Computed values

Cd2ZnTe2Se (space group Cmc2_1) was studied in G0W0 with spin-orbit coupling, where its computed VBM–CBM gap equals 1.8 eV.
Within r2SCAN, Sc3AgGa2 (space group P-3m1) is found to have a computed VBM–CBM gap of 0.0 eV.
Ca2PbSnTe4 (space group P4/mmm) was studied in HSE06 (remark: without spin-orbit coupling), where its computed VBM–CBM gap equals 0.8 eV.
Hg8Cd3MnTe12 (space group P1) was studied in HSE06, where its computed VBM–CBM gap equals 0.6 eV.
Within HSE06, PbCN2 (space group R-3m) is found to have a computed VBM–CBM gap of 1.8 eV.
Within r2SCAN, Cr47C48Te (space group P-62m) (spin polarization neglected) is found to have a computed VBM–CBM gap of 0.0 eV.
Within HSE06, Ba5In4Te4S7 (space group Imm2) is found to have a computed VBM–CBM gap of 2.0 eV. In experiments on it, the band gap is 2.13 eV (optical absorption edge).
Within HSE06+D3, molybdenum sulfide selenide (space group P-3m1) is found to have a computed VBM–CBM gap of 1.0 eV. Experimentally, MoSeS (P3m1) has a band gap of 1.96 eV (film, 1 layer, 13 K, scanning tunnelling spectroscopy).
Na2Mn3O7 (space group P-1) was studied in HSE06, where its computed VBM–CBM gap equals 3.5 eV.
Within r2SCAN, BaAg2Ge2 (space group I4/mmm) is found to have a computed VBM–CBM gap of 0.0 eV.
Within HSE06, Bi16PdGe16Te47 (space group P1) is found to have a computed VBM–CBM gap of 0.8 eV.
ZnBeGe2N4 (space group Pc) was studied in HSE06, where its computed VBM–CBM gap equals 4.0 eV.
PbSb2O6-type calcium metaantimonate was studied in HSE06, where its computed VBM–CBM gap equals 4.9 eV. In experiments on CaSb2O6 (P-31m), the band gap is 5.0 eV (powder, optical).
Zn31GeO16S16 (space group C2) was studied in r2SCANh, where its computed VBM–CBM gap equals 1.7 eV.
CdSnSbP (space group Cc) was studied in HSE06+D3, where its computed VBM–CBM gap equals 0.8 eV.
Mg3HgSe4 (space group P-43m) was studied in DD-RSH-CAM with spin-orbit coupling, where its computed VBM–CBM gap equals 2.9 eV.